SrSn3Ti4O12 (Amm2) (uniaxial [010] strain of -1%) was studied in DFT (PBEsol), where its calculated Eg (direct) equals 1.201 eV.

C2H8IN (C2/m) (under 3 GPa) was studied in HSE06+D3(BJ), where its calculated Eg (direct) equals 5.932 eV.

CsIrS2 (R3m) was studied in hybrid DFT (HSE06), where its calculated Eg (direct) equals 2.486 eV, its harmonic average of the effective mass of holes over crystal directions equals 0.867 mₑ, its G_Hill equals 42.82 GPa, its Young's modulus E in the Hill approximation equals 108.2 GPa, its single-crystal elastic constant C11 equals 169.2 GPa and its single-crystal elastic constant C12 equals 53.79 GPa.

nitrogen(IV) oxide (P-1) (under 6 GPa) was studied in HSE06+D3, where its calculated Eg (direct) equals 3.841 eV.

AgZnNbO4 (I-4) was studied in DSH, where its calculated Eg (direct) equals 5.984 eV.

Within DSH, HfZr3O8 (R-3m) is found to have a calculated Eg (direct) of 6.223 eV.

Within DFT (r2SCAN), C10H10AuN2Se8 (P-1) (remark: doubtful: the gap is so narrow that the bands may be crossed or inverted) is found to have a calculated Eg (direct) of 0.144 eV.

MgCdZnSe3 (P63mc) (under 1.5 GPa) was studied in hybrid DFT (HSE06), where its calculated Eg (direct) equals 2.206 eV and its median optical transition energy equals 6.803 eV.

aluminium tantalate (Cmcm) was studied in hybrid DFT (HSE06), where its calculated Eg (direct) equals 5.423 eV.

InGaB2As4 (Cm) was studied in DFT-LDA, where its calculated Eg (direct) equals 0.155 eV.

Within r²SCANh, titania (P63/mmc) (under 4 GPa) is found to have a calculated Eg (direct) of 4.835 eV. Experiment gives TiO2 (anatase, I41/amd) at ambient pressure a smallest direct gap of 3.5 eV.

B4P3As (I-42m) (-1% uniaxial strain along [001]) was studied in DFT-LDA, where its calculated Eg (direct) equals 1.369 eV.

Within DFT (r2SCAN), Mg2GeSiO6 (Cc) (uniaxial [001] strain of -2.4%) is found to have a calculated Eg (direct) of 4.287 eV.

C18H10S4 (P-1) (under 8 GPa) was studied in GW (G0W0 from r²SCAN), where its calculated Eg (direct) equals 1.343 eV.

4H-carborundum (P63mc before relaxation) was studied in DD-RSH-CAM, where its calculated Eg (direct) equals 4.569 eV. As measured, SiC (cubic, F-43m) has a smallest direct gap of 6.0 eV (300 K).

YCuPbS3 (P21/m) was studied in DFT-LDA, where its calculated Eg (direct) equals 1.507 eV.

Within WC, Mg5HgS4Se2 (P3m1) is found to have a calculated Eg (direct) of 1.364 eV.

Mg2SiS4 (P-3m1) was studied in vdW-DF2, where its calculated Eg (direct) equals 2.274 eV.

PbZn3SSe3 (P3m1) was studied in DFT-LDA, where its calculated Eg (direct) equals 1.193 eV.

Within GW (G0W0 from HSE06), carbon diselenide (Pnma) is found to have a calculated Eg (direct) of 4.267 eV.

C6H18Cl4P2Si (P21/c) (at 1 GPa) was studied in RS-DDH, where its calculated Eg (direct) equals 7.090 eV.

Within MN15, anticotunnite lithia ((100)-plane biaxial strain: -3%) is found to have a calculated Eg (direct) of 9.994 eV.

lead diselenide (Pbcn) was studied in hybrid DFT (HSE06), where its calculated Eg (direct) equals 0.861 eV and its median optical transition energy equals 3.447 eV.

NaAl2TaO6 (R-3) was studied in DFT-LDA, where its calculated Eg (direct) equals 4.484 eV.

Within DD-PBE0, C6H8N8O8 (C2/m) is found to have a calculated Eg (direct) of 3.058 eV.

MgAl2GeO6 (P-3m1) ((0001)-plane biaxial strain: -2.4%) was studied in HSE06+D3, where its calculated Eg (direct) equals 2.334 eV, its strain energy equals 18.14 meV/atom and its mean in-plane normal stress in the tension-positive convention equals -11.63 GPa.

Within LC-ωPBE, C4H6N2Te4 (P-1) (under 1 GPa) is found to have a calculated Eg (direct) of 5.429 eV.

BaYCuTe3 (Cmcm) was studied in B3PW91, where its calculated Eg (direct) equals 1.971 eV and its median optical transition energy equals 5.399 eV.

Within hybrid DFT (HSE06), FeGaO4 (I41md) is found to have a calculated Eg (direct) of 1.254 eV and a largest atomic spin magnetic moment of 2.600 μ_B.

molybdic oxide-II (P21/m) (+3% axial strain along [100] at fixed cross-section) was studied in DFT (r2SCAN), where its calculated Eg (direct) equals 3.451 eV. Measurements on MoO3 (orthorhombic alpha-MoO3, Pnma) find a smallest direct gap of 3.2 eV (nanostructure, diffuse reflectance spectroscopy).

Within vdW-DF-C09, Ge4S3Se (Pmm2) is found to have a calculated Eg (direct) of 0.841 eV.

Bi6S2Te7 (C2/m) (-4.5% biaxial strain in the (100) plane, other dimensions held) was studied in HSE06+D3(BJ), where its calculated Eg (direct) equals 0.624 eV.